Calculated properties

## orthorhombic lanthanum lutetium oxide
r²SCAN results
V/N: 14.6 Å3/atom

## Sc5N4 (space group C2/m)
r²SCAN results
V/N: 12.8 Å3/atom

## 4H-tin disulfide
vdW-DF-cx results
V/N: 22.8 Å3/atom

## Y-Ni-Sn compound YNiSn (space group Pnma, orthorhombic)
r²SCAN results
V/N: 20.3 Å3/atom
measured: volume 20.30 Å³/atom (diffraction)

## Bi3SeS3 (space group P21/m)
r2SCAN+rVV10 results
V/N: 28.1 Å3/atom

## lithium cadmium titanium oxide Li<sub>2</sub>CdTiO<sub>4</sub> (space group I-42m, tetragonal)
r²SCAN results
V/N: 11.8 Å3/atom

## MgNiO2 (space group P4/mmm)
r²SCAN results
V/N: 9.1 Å3/atom

## CuO<sub>2</sub>SeSr<sub>2</sub> (space group P4/mmm, tetragonal)
r²SCAN results
V/N: 17.7 Å3/atom

## ZnGeAsP (space group I212121)
r2SCAN+rVV10 results
V/N: 20.9 Å3/atom

## barium zirconium titanium oxide Ba<sub>4</sub>Zr<sub>3</sub>TiO<sub>12</sub> (space group P4/mmm, tetragonal)
r²SCAN results
V/N: 14.4 Å3/atom

## titanium gallium oxide Ti<sub>3</sub>Ga<sub>2</sub>O (space group P4<sub>1</sub>32, cubic)
r²SCAN results
V/N: 13.2 Å3/atom

## palladium lead telluride Pd<sub>6</sub>PbTe<sub>2</sub> (space group I4mm, tetragonal)
r²SCAN results
V/N: 19.4 Å3/atom

## KNi2Ge2 (space group I4/mmm)
r²SCAN results
V/N: 20.2 Å3/atom

## thallium barium chromium oxide Tl<sub>2</sub>BaCr<sub>2</sub>O<sub>8</sub> (space group R-3m, rhombohedral)
HSE06 results
V/N: 17.0 Å3/atom

## GeLi<sub>3</sub>NaO<sub>4</sub> (space group I4/m, tetragonal)
r²SCAN results
V/N: 10.6 Å3/atom
measured: GeLi3NaO4 (I41/a): volume 10.90 Å³/atom (293 K, diffraction)

## Hf4ZrC4 (space group Cm)
r²SCAN results
V/N: 14.0 Å3/atom

## Gd3In (space group Pm-3m)
r²SCAN results
V/N: 29.2 Å3/atom

## scandium zirconium antimonide Sc<sub>3</sub>Zr<sub>2</sub>Sb<sub>3</sub> (space group P6<sub>3</sub>/mcm, hexagonal)
r2SCAN+rVV10 results
V/N: 22.6 Å3/atom

## BaZn(CO3)F2 (space group P63/m)
r²SCAN results
V/N: 12.5 Å3/atom
measured: volume 12.56 Å³/atom (diffraction)

## GaGeHSr (space group P3m1, trigonal)
r²SCAN results
V/N: 19.2 Å3/atom

## rhenium silicide Re<sub>2</sub>Si (space group I4/mmm, tetragonal)
r²SCAN results
V/N: 13.5 Å3/atom

## As<sub>5</sub>ClSr<sub>8</sub> (space group I-4, tetragonal)
r2SCAN+rVV10 results
V/N: 29.8 Å3/atom

## Cs2SnP2 (space group Ibam)
r²SCAN results
V/N: 37.8 Å3/atom

## lanthanum gallium iodide La<sub>4</sub>GaI<sub>5</sub> (space group C2/m, monoclinic)
r2SCAN+rVV10 results
V/N: 38.6 Å3/atom